First-principles data

## Al4 As3 Ga1 P2 (Imm2)
HSE results
lattice parameter a: 3.952 Å
lattice constant b: 3.952 Å
c-axis lattice parameter: 27.93 Å
crystallographic density Dx: 3.536 g/cm3
average nearest-neighbor distance: 2.408 Å
separation of the closest pair of atoms: 2.384 Å

## Al2 Ir2 Mg1 Ni1 Zr3 (Amm2)
GGA-PBEsol results
enthalpy of formation: -0.71 eV per atom

## As5 Sc4 Ti1, thin film exposing the (100) face, about 8 Å thick ({310} on the underlying cubic axes), with Hf for the outermost Sc
r²SCAN results
D(E) averaged from about 0.2 eV below to about 0.2 eV above EF: 0.501 states/eV per atom

## Ba2 Br2 C1 N2 (C2/m)
GGA-PBEsol results
remark: doubtful
hole effective mass (harmonic mean over directions): 2.034 m₀

## TaPtSi (F-43m)
mBEEF results
volume: 17.2 Å3/atom

## Ba2 Ga10 Ir1 Rh3 (Cm)
HSE results
volume: 20.1 Å3/atom

## Nb3WNi4Ge4 (Pm)
r2SCAN-L results
remark: doubtful: it includes the strain energy of another functional's geometry
mixing enthalpy with respect to Pnma NbNiGe and Pnma WNiGe: -6.539 meV/atom

## ferroelectric orthorhombic ZrO2, Re on the Zr site (ReZr), 1 in 8
HISS results
remark: doubtful: differences from other cells or methods may come from unequal k-meshes, smearings or other settings
largest on-site spin moment: 1.803 μ_B

## Ag4 Cu1 La5 (P4/mmm), (110) slab, 5.2 Å film
r²SCAN results
average nearest-neighbor distance: 2.992 Å
film thickness measured between the outermost atomic centers: 2.914 Å
separation of the closest pair of atoms: 2.842 Å

## Ag6 Al1 (I4/mmm), (101) slab, 8.7 Å film
r2SCAN+SOC results
computed band gap: 0.00 eV

## In1 Nb1 Zr2, thin film exposing the (110) face, about 12 Å thick, with Al for the outermost In
HSE results
D(E) averaged from about 0.2 eV below to about 0.2 eV above EF: 0.863 states/eV per atom

## BiBr3 (P21/c)
r2SCAN+D3(BJ) results
computed band gap: 3.08 eV

## Hf2 S8 Sn1 V1 (P2/m), free-standing 2D crystal, 2 layers
r²SCAN results
electron affinity: 6.30 eV

## Au2 In1 (Cmc2_1), (100) slab, 8.8 Å film
r²SCAN results
remark: doubtful: the cells may differ in a second way, such as a distortion that only some of them made, so their differences needn't come from the stated change
workfunction: 4.40 eV

## Al3 Ga1 In2 P6 (Pm), neutral P vacancy (VP) (next to 3 Al and 1 Ga), 24-atom cell, from the pure elements
r²SCAN results
defect formation energy: 4.37 eV

## C3 Nb1 Ta2 (P-3m1), neutral Nb vacancy (VNb), 48-atom cell
SG4 results
D(E) averaged from about 0.4 eV below to about 0.4 eV above EF: 0.308 states/eV per atom

## Cl3 Hg1 Tl1 (Pnma), (010) slab, 4.3 Å film
HISS results
computed band gap: 4.73 eV
experimental value: bulk Cl3 Hg1 Tl1 (Pnma): band gap = 2.74 eV (single crystal, 292 K, optical absorption edge)

## Au2 Mg1 Y1 (P6_3/mmc), Pb on the Mg site (PbMg), 1 in 8
r2SCAN+SOC results
D(E) averaged from about 0.4 eV below to about 0.4 eV above EF: 0.475 states/eV per atom

## Cu1 Rh3 Sc4 (P4/mmm), (110) slab, 11.2 Å film
GGA-PBEsol results
workfunction: 3.93 eV

## Co5 Mn1 (P4/mmm)
HSE results
remark: doubtful
magnetization M: 2.14 μB per atom

## Ca2Cu3ZnGe4 (P-4m2), neutral B interstitial, 30-atom cell
r²SCAN results
D(E) averaged from about 0.4 eV below to about 0.4 eV above EF: 0.312 states/eV per atom

## F6 Li2 Zr1 (P-31m), (11-20) slab, 5.0 Å film
HSE results
electron affinity: 1.46 eV

## Hf1 Se8 Ta1 Ti2 (Cm), free-standing 2D crystal, 1 layer
HSE06+D3(BJ) results
workfunction: 5.10 eV

## La3Y2Sn3 (P63/mcm), neutral La-on-Y antisite, 32-atom cell, from the pure elements
r²SCAN results
defect formation energy: 0.11 eV

## La4 O1 Sn2 (I4/mmm), (100) slab, 4.8 Å film
HSE12s results
D(E) averaged from about 0.2 eV below to about 0.2 eV above EF: 1.022 states/eV per atom

## Be2Cd2Zn3S7 (Cm), neutral S vacancy (next to 1 Be, 1 Cd and 2 Zn), 42-atom cell, from the pure elements
r2SCAN+D3(BJ) results
defect formation energy: 3.78 eV

## Mo1 P4 Ta1 W2 (P-6m2)
HISS results
computed band gap: 0.00 eV

## Ca1 Co2 P1 Si1 (I4mm), (100) slab, 3.8 Å film
r²SCAN results
average nearest-neighbor distance: 2.299 Å
film thickness measured between the outermost atomic centers: 2.542 Å
separation of the closest pair of atoms: 2.139 Å

## In1 Sb1 Sn1 (P6_3mc), (11-20) slab, 8.5 Å film
LDA results
D(E) averaged from about 0.2 eV below to about 0.2 eV above EF: 0.331 states/eV per atom

## Co6BGe2 (P-62m)
AM05 results
D(E) averaged from about 0.4 eV below to about 0.4 eV above EF: 1.238 states/eV per atom
near-EF spin polarization: -55.47 %
largest on-site spin moment: 1.038 μ_B

## Ba3 La1 O4 (C2/m)
r2SCAN+D3(BJ)-ATM results
enthalpy of formation: -2.91 eV per atom

## orthorhombic CoSe2 (Pnnm), Mg on the Co site (MgCo), 1 in 8
r²SCAN results
D(E) averaged from about 0.4 eV below to about 0.4 eV above EF: 0.676 states/eV per atom